First-principles data

At the B3LYP level, double perovskite Sr₂YbNbO₆ shows a calculated least direct gap of 4.59 eV. At the optB86b-vdW level, Ba₃Ta₂Se₉ (P2₁/c) shows a calculated band gap of 1.15 eV. In the lab, it shows a band gap of 1.6 eV (monoclinic Ba3TM2Se9 type, powder, 298 K, UV-vis diffuse reflectance). At the SCAN level, monoclinic gallium sesquioxide shows a bulk modulus of 185 GPa. In experiments on it, the bulk modulus is 202 GPa (β). According to r2SCAN+D3, NaOsO₃ (Pnma) has a spin moment of Os of 1.03 μB. Measurements on it find an ordered moment of 1 μB (for Os, by neutrons and x-rays). According to PBE0, zircon-type yttrium(III) phosphate (based on the r2SCAN crystal structure) has a calculated least direct gap of 8.79 eV. Experiment gives it an optical gap of 8.55 eV (powder, 7 K, exciton peak in VUV luminescence excitation spectrum). According to HSEsol, TiAu₂ (I4/mmm) has a lattice constant a of 3.393 Å and a lattice constant c of 8.553 Å. Experimentally, it has a = 3.43 Å. According to revPBE, SnGeS₃ (P2₁/c) (remark: it relaxed far from the starting structure) has a volume of 37.4 Å³/atom. Measurements on SnGeS3 (P21/c) find a volume of 24.47 Å³/atom (diffraction). At the HSEsol level, chalcopyrite zinc germanium diphosphide (I4̄2d) shows a calculated band gap of 1.80 eV. Measurements on ZnGeP2 (I-42d) find a band gap of 2.2 eV. At the HSE level, dithallium oxide (R3̄m) shows a calculated band gap of 1.16 eV. At the MS2 level, hemimorphite (Zn₄Si₂O₇(OH)₂·H₂O) shows a lattice constant a of 8.407 Å, a lattice constant b of 10.735 Å and a lattice constant c of 5.091 Å. As measured, Zn4Si2O7(OH)2·H2O (Imm2) has a = 8.388, b = 10.718, c = 5.131 Å (diffraction, on the paper's own axes). At the GGA-PBEsol level, rock-salt rubidium fluoride (based on the r2SCAN crystal structure) (remark: on the structure from r²SCAN) shows an electronic permittivity of 2.13. When RbF (Fm-3m) is measured, the electronic permittivity is 1.95 (square of refractive index, labelled sodium D line). According to r2SCAN0, β-cobalt monoaluminide has a lattice constant a of 2.909 Å. In experiments on it, a = 2.86 Å. At the RPBE level, trirhenium nonachloride (R3̄m) (remark: it relaxed far from the starting structure) shows a volume of 35.6 Å³/atom. Experiment gives it a volume of 26.13 Å³/atom (diffraction). At the MS2 level, FeB-type titanium monosilicide (Pnma) shows a volume of 14.7 Å³/atom. According to PBE+D3, NaCl-type yttrium monosulphide has a longitudinal speed of sound of 5.79 km/s, a transverse speed of sound of 3.10 km/s and a Debye temperature of 349 K. When it is measured, the longitudinal speed of sound is 5.79 km/s (from the elastic constants, on a single crystal), the transverse speed of sound is 3.18 km/s (from the elastic constants, on a single crystal) and the Debye temperature is 358 K (single crystal, calorimetric, low-temperature specific heat). According to rVV10, corundum-type Mg₄Ta₂O₉ (remark: without LO-TO splitting) has a highest zone-center phonon frequency of 786 cm-1. When it is measured, the highest zone-centre phonon is 823 cm⁻¹ (powder, 84 K, Raman scattering). According to r2SCAN+rVV10, PGO (P3) has an elastic constant C33 of 99.5 GPa, an elastic constant C44 of 22.2 GPa and an elastic constant C66 of 22.7 GPa. As measured, it has a C33 of 93 GPa (298 K, ultrasonic pulse superposition), a C44 of 22.4 GPa (298 K, ultrasonic pulse superposition) and a C66 of 21.3 GPa (298 K, ultrasonic pulse superposition). At the r2SCAN0 level, calcium zinc oxysulfide (P6₃mc) shows a volume of 17.2 Å³/atom. According to LAK, rutile tin(IV) oxide has a formation energy of -1.85 eV/atom. In the lab, SnO2 (P42/mnm) shows a formation enthalpy of -138.8 kcal/mol, or -2.006 eV/atom (rutile). At the r2SCANh level, rock-salt silver monobromide (Fm3̄m) shows a bulk modulus of 44 GPa. Measurements on it find a bulk modulus of 40.6 GPa. According to optB86b-vdW, Tl2Cd2(SO4)3 (P213) has a lattice constant a of 10.346 Å. When Tl2Cd2(SO4)3 (P213) is measured, a = 10.385 Å (langbeinite). According to revTPSS, TlAsSe₂ (P2₁/c) has a calculated least direct gap of 1.06 eV. At the LAK level, n = 2 Ruddlesden–Popper Sr₃Ti₂O₇ shows a volume of 13.2 Å³/atom. Measurements on it find a volume of 12.92 Å³/atom (diffraction). At the vdW-DF-cx level, chalcopyrite CuInS2 (I-42d) (remark: without LO-TO splitting) shows a highest zone-center phonon frequency of 317 cm-1. Experiment gives CuInS2 (I-42d) a highest zone-centre phonon of 328 cm⁻¹ (infrared spectroscopy). According to SCAN, spinel ZnGa2O4 (Fd-3m) has a volume of 10.3 Å³/atom. At the r2SCANh level, bismuth orthogermanate (I4̄3d) shows a volume of 15.3 Å³/atom. Experiment gives it a volume of 15.22 Å³/atom (diffraction). At the r2SCAN0 level, HoNiSb (F-43m) shows a formation energy of -1.11 eV/atom. According to PBE+U, CdCl2-type nickelous iodide (remark: of the electrons alone, at long wavelengths) has a refractive index of 2.21 and a birefringence of 0.577. According to r²SCAN, ZrSe3 (P21/m) has a lattice constant a of 5.485 Å, a lattice constant b of 3.780 Å, a lattice constant c of 9.747 Å and a cell angle β of 97.59 degrees. As measured, it has a = 5.411, b = 3.749, c = 9.44 Å (on the paper's own axes). At the r²SCAN level, rock-salt calcium monosulfide (Fm3̄m) (after r2SCAN+rVV10 structural relaxation) shows an electronic permittivity of 4.61. At the r2SCAN0 level, ScAu₂ (I4/mmm) shows a lattice constant a of 3.515 Å and a lattice constant c of 8.797 Å. Experiment gives it a = 3.508, c = 8.725 Å (MoSi2 type). At the PBE0 level, Pd (Fm-3m) shows a lattice constant a of 3.914 Å. In experiments on Pd (Fm-3m), a = 3.891 Å (fcc).